Calculated properties

- hexagonal WSSe (P-6m2), +1% biaxial strain parallel to (0001): r2SCAN+D3(BJ) average volume per atom 19.5 Å³/atom
- 1T-PtS2 (P-3m1): SevenNet-0+D3(BJ) (machine-learned potential) average volume per atom 17.4 Å³/atom; vs expt.: volume = 18.26 Å³/atom (diffraction)
- rhombohedral Ga5N4Sb (R3m), +0.5% biaxial strain parallel to (0001): MS-B86bl N(E) within ~0.2 eV of E_F 0.132 states/eV per atom
- rhombohedral SnPS3 (R-3): LDA harmonic mean of the directional hole effective masses 0.650 mₑ